Simulation summary

α-gallium fluoride | r²SCAN+rVV10 | theoretical density 4.73 g/cm^3 | cohesive energy (E_coh) 4.37 eV/atom [experiment: density 4.47 g/cm³ (rhombohedral), cohesive energy 4.35 eV per atom (heats of formation)]
half-Heusler LiInSn | r²SCAN+rVV10 | theoretical density 5.34 g/cm^3 | energy relative to competing phases -56 meV/atom | cohesive energy (E_coh) 2.87 eV/atom
rhombohedral TlRuO₃ (thallium ruthenium oxide) (R3̄) | DFT-HSE06 | magnetization M 0.0 μB/atom
Sc2Ir5B3 (P4/mbm) | DFT-r2SCAN | volume 12 Å^3/atom
AgVF7 (C2/m) | r²SCAN+U | volume 13 Å^3/atom
tetragonal ScW₃Re₂B₄ (scandium tungsten rhenium boride) (P4₂/mmc) | DFT-r2SCAN | magnetization M 0.0 μB/atom
tetragonal KLaMn₄P₄ (potassium lanthanum manganese phosphide) (P4/mmm) | DFT-r2SCAN | theoretical density 4.32 g/cm^3 | energy relative to competing phases -18 meV/atom | cohesive energy (E_coh) 4.01 eV/atom | density of states at the Fermi level 0.13 per eV per atom
trigonal manganese(III) oxide (Mn₂O₃) (P3̄1c) | r²SCAN+U | largest atomic magnetic moment 4.02 μB | volume magnetization μ_0M 1.13 T | energy advantage of parallel spin alignment over the best alternative arrangement -23 meV per magnetic atom [experiment: Mn2O3 (Pbca): ordered moment 3.3 μB (for Mn, 2 K, neutron powder diffraction)]